Calculated properties

When VGe$_{3}$ (Pm-3n) is calculated with SevenNet-l3i5 (machine-learned potential), the volume is 16.5 A^3/atom. We ran r²SCAN on InGaZnO4 (R3m) and found that its volume is 11.6 A^3/atom. When CdPbTe$_{2}$ (R-3m) is calculated with PET-OMAD-S (machine-learned potential), the volume is 30.0 A^3/atom. We ran GGA-PBE on Al2PBr (R-3m) (at 1.5 GPa) and found that its volume is 20.1 A^3/atom. When NiPtCoFe$_{3}$ (P3m1) (-0.75% biaxial strain in the (0001) plane) is calculated with EAM (force field), the volume is 11.4 A^3/atom. We ran PET-MAD-S 1.6 (machine-learned potential) on AlGaTe$_{3}$ (C2/m) and found that its volume is 29.1 A^3/atom. When VSe (P63mc) is calculated with PET-OMat-S (machine-learned potential), the volume is 23.9 A^3/atom. Measurements on VSe (P63/mmc) find a volume of 16.59 Å³/atom (diffraction). When Ga$_{2}$NAs (P3m1) is calculated with PET-OMAD-S (machine-learned potential), the volume is 16.6 A^3/atom. We ran PET-OMat-S (machine-learned potential) on AgNiY$_{2}$Mg (Cmmm) (+4.5% biaxial strain in the (100) plane) and found that its volume is 23.6 A^3/atom. When In$_{3}$Ni$_{2}$ (P-3m1) (-1% biaxial strain in the (0001) plane) is calculated with GGA-PBE, the volume is 18.0 A^3/atom. When unstrained In3Ni2 (P-3m1) is measured, the volume is 17.65 Å³/atom (diffraction). We ran rigid-ion Morse (force field) on TiSiO$_{4}$ (F-43m) and found that its volume is 20.0 A^3/atom. When Nb$_{2}$Zr$_{2}$HfN$_{5}$ (R3m) is calculated with MACE-MPA-0 (machine-learned potential), the volume is 11.6 A^3/atom.